First-principles data

We ran DFT (PBEsol) on Ba2ZrPdO6 (Fm-3m) (remark: doubtful) and found that its direction-averaged optical dielectric constant is 7.037 and its long-wavelength index of refraction (isotropic average) is 2.653. We ran HSE06+D3(BJ) on C₁₄H₁₄N₄O₆ (P1̄) and found that its calculated energy gap is 3.49 eV. When AgCuIn₂S₄ (I4̄2m) (+2.25% [001]/[110] shear strain) is calculated with DFT (r2SCAN), the median optical transition energy E_med is 4.552 eV, the ΔE vs. the undeformed cell is 1.066 meV/atom and the stress in shear is 0.662 GPa. In experiments on PtTi (Pm-3m), the volume is 16.26 Å³/atom (diffraction). We ran EAM (force field) on PtTi (Pnma) (remark: doubtful: it relaxed to a cell whose proportions differ from the given one's by over 8%) and found that its volume is 16.2 Å³ per atom. We ran DFT (PBEsol) on Ti₃MoIn₂ (Cmmm) (remark: without LO-TO splitting) and found that its highest phonon wavenumber at q = 0 (without LO–TO splitting) is 294 cm-1. When Ir₈Ni (I4/mmm) (-1% (110) biaxial strain) is calculated with DFT (PBEsol), the optical reflectance for 589 nm light is 76.51 %, the index of refraction at 589 nm is 2.898, the optical extinction coefficient at a wavelength of 589 nm is 5.843, the index of refraction at 193 nm is 0.940 and the optical extinction coefficient at a wavelength of 193 nm is 2.015. We ran EAM (force field) on PtCoNi₁₄ (Amm2) and found that its lowest q = 0 optical phonon frequency ν_opt (minus sign if imaginary) is 82.45 cm-1. We ran HISS on ordered MnAl₀.₅In₀.₅ (P4/mmm) and found that its net magnetic moment μ is 2.15 μB per atom. We ran GW (G0W0@HSE06) on InAl₃BN₅ (Cm) and found that its calculated energy gap is 4.00 eV. We ran DFT (PBEsol) on Na₃CaYSe₄ (P4̄3m) and found that its volume is 30.3 Å³ per atom. We ran DFT (r2SCAN) on Pb2Hg2SnSe5 (R3m) and found that its density of states within about 0.4 eV of the Fermi energy is 0.180 states/eV per atom. We ran Stillinger-Weber (force field) on HgZnS2 (P63mc) (on the lattice of HgZnSe2) and found that its lowest q = 0 optical phonon frequency ν_opt (minus sign if imaginary) is 41.30 cm-1. When C₁₀H₆Br₆N₂O₂ (P1̄) is calculated with SevenNet-0+D3(BJ) (machine-learned potential) (remark: doubtful: it relaxed to a cell whose proportions differ from the given one's by over 8%), the volume is 15.1 Å³ per atom. We ran r2SCAN+rVV10 on Sr₃Fe₂O₄F₂ (I4/mmm) and found that its volume is 13.7 Å³ per atom. When C12H16CdN2S8 (C2/m) is calculated with rVV10 (remark: doubtful), the hole effective mass (harmonic mean over directions) is 2.501 m_e. We ran DFT (r2SCAN) on In2Ga2SeTe3 (R3m) (-2.4% biaxial strain in the (0001) plane) and found that its unit-cell edge length a is 4.129 Å, its unit cell dimension c is 42.38 Å, its mass per unit volume is 6.615 g/cm^3, its mean NN distance is 2.926 Å, its minimum first-shell distance around In is 2.823 Å and its d_max from In to its first coordination shell is 3.078 Å. When Co₆Li₂CdSi₃ (Cmmm) is calculated with DFT (PBEsol) (remark: without LO-TO splitting), the highest phonon wavenumber at q = 0 (without LO–TO splitting) is 453 cm-1. When ScNb2O6 (P21) is calculated with DFT (r2SCAN), the density of states within about 0.4 eV of the Fermi energy is 0.378 states/eV per atom. We ran MACE-MPA-0 (machine-learned potential) on GdScP₂ (R3̄m) and found that its B0 is 87 GPa. We ran DFT (r2SCAN) on Nb₂W₅ (R3̄m) (-2% (112̄0) biaxial strain) and found that its unit cell dimension c is 19.08 Å, its mass per unit volume is 16.28 g/cm^3, its mean NN distance is 2.692 Å, its minimum first-shell distance around Nb is 2.718 Å, its d_max from Nb to its first coordination shell is 2.800 Å and its ε⊥ (normal to the (112̄0) plane) is 1.929 %. We ran hybrid DFT (HSE06) on Y₃ScO₆ (R3̄) (+2.25% (101̄0) biaxial strain) and found that its calculated energy gap is 5.96 eV. When ScBN₂ (Aem2) is calculated with r2SCAN+rVV10, the calculated energy gap is 0.00 eV. We ran hybrid DFT (HSE06) on Mg₂HfIn (P4/mmm) and found that its formation energy per atom is -0.12 eV atom⁻¹. When Ni₃Cu₂Co₂ (C2/m) is calculated with MACE-MPA-0 (machine-learned potential), the formation energy per atom is 0.05 eV atom⁻¹.